We ran HSE06 on orthorhombic Bi2O2(TeO3) in Aem2 and found that its calculated E_gap is 3.1 eV. When Bi2O2(TeO3) (Aem2) is measured, the band gap is 3.21 eV.

We ran PBEsol on triclinic Ca3NiTi8F40 in P1 (remark: the magnetic order is undecided) and found that its magnetization M is 0.0 μB per atom.

We ran derived from a search for surface states (r²SCAN) on tetragonal Zn3BeS4 in I-42m (remark: may differ on a face or cut of like energy) and found that its bulk bandgap retention at the surface with a semilocal functional is 98 %.

When tetragonal AgZn2GaSe4 in I-42m is calculated with HSE06+D3, the calculated E_gap is 2.0 eV.

When V_Ca^{0} in orthorhombic CaPdCd in Pnma is calculated with r2SCAN, the change in total cell magnetization due to one vacancy is 0.00 μ_B.

We ran r2SCAN on the (1 3 1) face of orthorhombic BaCuSn2 in Cmcm and found that its γ_surf is 0.6 J/m2.

When the (0 1 3) face of orthorhombic ZrCuSi in Pnma is calculated with r2SCAN, the γ_surf is 2.0 J/m2.

We ran HSE06 on hexagonal NaSrP in P-62m and found that its calculated E_gap is 2.0 eV.

When triclinic Mg7ReO6(O2)5 in P1 is calculated with PBE0, the volume is 10 Å^3/atom.

We ran r2SCAN on tetragonal Mn2Ga3 in P4/mmm and found that its calculated E_gap is 0.0 eV.

We ran r2SCAN on the (21-31) face of hexagonal BaAg3Te3 in P6_3/m and found that its work function φ is 4.9 eV.

When triclinic Cs8Mg3Sn(SeO4)8·24H2O in P-1 is calculated with HSE06, the calculated E_gap is 4.5 eV.

When monoclinic zinc metavanadate in C2/m is calculated with derived from a search for surface states (r²SCAN) (remark: may differ on a face or cut of like energy), the bulk bandgap retention at the surface with a semilocal functional is 97 %.

We ran r²SCAN+U on v_Al^{0} in monoclinic AlVW2O8 in P2/c and found that its change in total cell magnetization due to one vacancy is 3 μ_B.

We ran r²SCAN+rVV10 on the (2 1 0) face of cubic Ba2CaMoO6 in Fm-3m and found that its γ_surf is 1.2 J/m2.

We ran r²SCAN+U+rVV10 on rhombohedral Tl2BaO2 in R-3m and found that its bulk elastic modulus is 38 GPa.